Computed values

We ran PBEsol on the (110) face of MnRh2Ti [#123] (4.3 Å film) and found that its largest atomic spin magnetic moment is 3.827 μB. We ran r2SCAN on nickel tungsten oxide [#14] and found that its largest atomic spin magnetic moment is 1.652 μB. Experimentally, NiWO4 (P2/c) has an ordered moment of 2.25 μB (for Ni, by neutron diffraction, on a single crystal). We ran r2SCAN+rVV10 on CrLa2O6Zn [#148] and found that its largest atomic spin magnetic moment is 1.829 μB. We ran SCAN+rVV10 on GeCu2O4 [C2/c] and found that its largest atomic spin magnetic moment is 0.690 μB. In experiments on GeCu2O4 (I41/amd), the ordered moment is 0.89 μB (for Cu, 2 K, neutron powder diffraction). When the (110) face of F6ReSr [#225] (9.2 Å film) is calculated with HSE06, the largest atomic spin magnetic moment is 1.773 μB. We ran r2SCAN on a Ti dopant on a Ta site in copper(II) tantalate [#2] (1 in 8) (remark: not the ground state; doubtful: the cell may not be fully relaxed) and found that its largest atomic spin magnetic moment is 0.599 μB. We ran PBEsol on the (110) face of IrMnSnTi [#216] (6.5 Å film) and found that its largest atomic spin magnetic moment is 3.642 μB. We ran HSE06 on a Si dopant on a Bi site in Al2BiLaO6 [#44] (1 in 4) (remark: doubtful: the result may have an error that comes from the set-up or the analysis) and found that its largest atomic spin magnetic moment is 0.190 μB. When a neutral Al vacancy (site 1 of 5) in InAl5Sb6 [P3m1] (48-atom cell) is calculated with TASK, the largest atomic spin magnetic moment is 0.246 μB. When the (11-20) face of F6MoZn [#148] (13.0 Å film) is calculated with r2SCAN+rVV10, the largest atomic spin magnetic moment is 1.270 μB. When an Al dopant on a Zn site (4-fold site) in CrF5SZn [#1] (1 in 4) is calculated with rMS-RPBEl, the largest atomic spin magnetic moment is 2.867 μB. When Br2H4MnO2 [#12] is calculated with MS1 (remark: not the ground state), the largest atomic spin magnetic moment is 4.564 μB. When an Ir dopant on a Ta site in ditantalum pentoxide [#65] (1 in 8) is calculated with B3PW91 (remark: doubtful: differences from other cells or methods may come from unequal k-meshes, smearings or other settings), the largest atomic spin magnetic moment is 1.059 μB. When the (001) surface of Ta2TiO6 [P42/mnm] (8.9 Å film) is calculated with PBEsol, the largest atomic spin magnetic moment is 0.000 μB. When plutonium(III) oxybromide [#129] is calculated with HSE06, the largest atomic spin magnetic moment is 4.336 μB. When a thin (101)-oriented layer of CaCoSb2 (about 8 Å thick (on the ordered crystal's own axes)) is calculated with LDA (remark: doubtful), the largest atomic spin magnetic moment is 0.000 μB. When a neutral W-on-Na antisite defect (site 2 of 3) in LiNa3O5W [#2] (40-atom cell) is calculated with r2SCAN (remark: doubtful: differences from other cells or methods may come from unequal k-meshes, smearings or other settings), the largest atomic spin magnetic moment is 0.980 μB. When α-PbO2-type manganous fluoride is calculated with r2SCAN, the largest atomic spin magnetic moment is 4.390 μB. Experimentally, MnF2 (rutile, P42/mnm) has an ordered moment of 5 μB (for Mn). When the (001) surface of Cs2IrOCl5 [Cmcm] (17.3 Å film) is calculated with r2SCAN, the largest atomic spin magnetic moment is 0.842 μB. We ran LDA on a neutral Sc monovacancy (site 1 of 4) in AlIn2N7Sc4 [#8] (42-atom cell) and found that its largest atomic spin magnetic moment is 0.484 μB. We ran HSE06 on the (11-20) face of Gadox (gadolinium oxysulphide) (3.8 Å film) and found that its largest atomic spin magnetic moment is 6.883 μB. We ran PBEsol on the (11-20) surface of NaNdSe2 [R-3m] (6.3 Å film) and found that its largest atomic spin magnetic moment is 3.190 μB. When zircon-type ytterbium vanadate is calculated with PBEsol (remark: 4f moments left out), the largest atomic spin magnetic moment is 0.000 μB. When P substituting for Ge in CaMgGe [P4/nmm] (1 in 8) is calculated with r2SCAN, the largest atomic spin magnetic moment is 0.057 μB. When a neutral Pd monovacancy in KNaPdS2 [#36] (50-atom cell) is calculated with r2SCAN+D3(BJ), the largest atomic spin magnetic moment is 0.240 μB. We ran PBEsol on Ge substituting for O (site 2 of 5) in β-MgMoO4 [C2/m] (1 in 32) (remark: doubtful: two programs disagree under PBEsol) and found that its largest atomic spin magnetic moment is 0.412 μB. When the (001) face of ClO4PU [#63] (7.0 Å film) is calculated with PBEsol+U, the largest atomic spin magnetic moment is 2.026 μB. When the (110) face of As2BaMnO8 [#12] (8.9 Å film) is calculated with MGGAC (remark: not the ground state), the largest atomic spin magnetic moment is 2.532 μB. We ran LDA on V2CrS4Se2 [P3m1] and found that its largest atomic spin magnetic moment is 0.787 μB. We ran PBEsol on Al2BiFeO6 [#146] (remark: not the ground state) and found that its largest atomic spin magnetic moment is 3.869 μB. When a neutral P-on-Al antisite defect (next to 1 As and 3 P) in Al3AsGa3P5 [#3] (24-atom cell) is calculated with LDA, the largest atomic spin magnetic moment is 0.004 μB. When a neutral Ni-on-Ga antisite defect in GaMnNiRu [#216] (32-atom cell) is calculated with PBEsol, the largest atomic spin magnetic moment is 3.050 μB.